With MS2, we obtain for Co4 Mg3 Si4 (I-43m) a calculated band gap Eg of 0.00 eV.

Calculations on h-MgO (at 2 GPa) with DFT-r2SCAN yield a lowest ω_opt(Γ) (< 0 if imaginary) of 291.3 cm^-1, an isotropic average of the lattice thermal conductivity tensor at 300 K of 89.91 W/m·K, a phonon thermal conductivity perpendicular to the c-axis at 300 K of 64.67 W/m·K, a κph ∥ c at 300 K of 140.4 W/m·K and an average lattice thermal conductivity of the isotopically pure crystal at 300 K of 98.03 W/m·K. When MgO (Fm-3m) at ambient pressure is measured, the thermal conductivity is 37.7 W/(m K) (298 K) and the thermal conductivity is 38 W/(m K) (ceramic, 298 K).

Calculations on Ca1 Cu2 Zn2 (I4/mmm) with DFT-PBEsol yield a calculated band gap Eg of 0.00 eV.

Calculations on Cl4 Cs2 Rb1 Tl1 (I4/mmm) with PET-OMat-S+D3(BJ) (machine-learned potential) yield a ΔHf of -1.95 eV atom⁻¹.

Calculations on As1 Au2 O8 P1 (C2) with DFT-PBEsol yield a B0 of 28 GPa.

With r2SCAN+D3(BJ)-ATM, we obtain for rock-salt CaO (Fm-3m) (+0.8% biaxial strain in the (111) plane) an atomic volume of 13.8 Å3/atom. Measurements on unstrained CaO (Fm-3m) find a volume of 13.94 Å³/atom (298 K, diffraction).

Calculations on P1 Pt3 Y1 (P4mm) (-1% biaxial strain in the (001) plane) with MS-PBEl yield a density of states N(E) averaged over approximately EF ± 0.2 eV of 0.389 states/eV per atom, a total energy per atom referenced to zero strain of 3.296 meV/atom and an average in-plane stress (σxx + σyy)/2 (tensile > 0) of -3.199 GPa.

Calculations on Al2 Ni1 Pt1 (P4/mmm) with BEEF-vdW yield a lowest ω_opt(Γ) (< 0 if imaginary) of 99.59 cm^-1.

Calculations on Au2 In1 Y3 (P4/mmm) (-2% biaxial strain in the (100) plane) with DFT-HSE06 yield a lowest ω_opt(Γ) (< 0 if imaginary) of 47.74 cm^-1.

With PET-OMAD-S (machine-learned potential), we obtain for Ca3AsBrCl2 (P4/mmm) a B0 of 39 GPa.

With r2SCAN+rVV10, we obtain for Si2 Ta1 Zn1 (P4/mmm) (remark: doubtful) a mean Fermi speed of 5.549 10⁵ m/s.

With DFT-r2SCAN, we obtain for CsNa2H3 (Immm) a unit-cell parameter a of 4.202 Å, a lattice parameter b of 4.734 Å, a cell length c of 11.81 Å, a density of 2.572 g cm⁻³ and an average nearest-neighbour interatomic distance of 2.428 Å.

With r2SCAN+D3(BJ), we obtain for Cu1 Li2 (I4/mmm) an atomic volume of 13.8 Å3/atom.

With DFT-HSE06, we obtain for CaAuAgIn (F-43m) a calculated band gap Eg of 0.00 eV.

Calculations on Al3 Ga3 In1 P4 Sb3 (Cm) (+1.5% biaxial strain in the (001) plane) with DFT-HSE06 yield a unit-cell parameter a of 13.89 Å, a lattice parameter b of 4.161 Å, a cell length c of 12.13 Å, a density of 4.251 g cm⁻³, an average nearest-neighbour interatomic distance of 2.458 Å and a minimum first-shell coordination distance d_min of Ga of 2.394 Å.

Calculations on Ba1 Ga1 Sb1 (P3m1) with DFT-HSE06 yield a calculated band gap Eg of 0.40 eV.

With rVV10, we obtain for In2 S1 Se5 Y2 (Cm) (-3% uniaxial strain along [001]) (remark: without LO-TO splitting) a highest phonon wavenumber at q = 0 (without LO–TO splitting) of 269 cm^-1.

Calculations on AuGaSe2 (I-42d) (on the lattice of AgGaSe2) with DFT-PBEsol yield a lowest ω_opt(Γ) (< 0 if imaginary) of -32.15 cm^-1.

With PET-OMat-S (machine-learned potential), we obtain for xenotime-type GdAsO4 (+2.25% shear strain between [110] and [001]) a lowest ω_opt(Γ) (< 0 if imaginary) of 84.35 cm^-1.

With HSE03, we obtain for MnRhSb (F-43m) a density of states N(E) averaged over approximately EF ± 0.4 eV of 0.533 states/eV per atom, a spin polarization near EF of -1.83 % and a maximum site-projected spin moment of 4.320 Bohr magnetons.

Calculations on BaPt2Ga2 (I4/mmm) with SevenNet-0 (machine-learned potential) (remark: without LO-TO splitting) yield a highest phonon wavenumber at q = 0 (without LO–TO splitting) of 160 cm^-1.

With DFT-r2SCAN, we obtain for Hg1 S4 Zn3 (Cm) (at 0.5 GPa) an atomic volume of 20.9 Å3/atom.

With DFT-HSE06, we obtain for Cr1 Ta2 V3 (R-3m) a calculated band gap Eg of 0.00 eV.

With rVV10, we obtain for Cr1 F6 (R-3) (at 4 GPa) a lowest ω_opt(Γ) (< 0 if imaginary) of 131.0 cm^-1.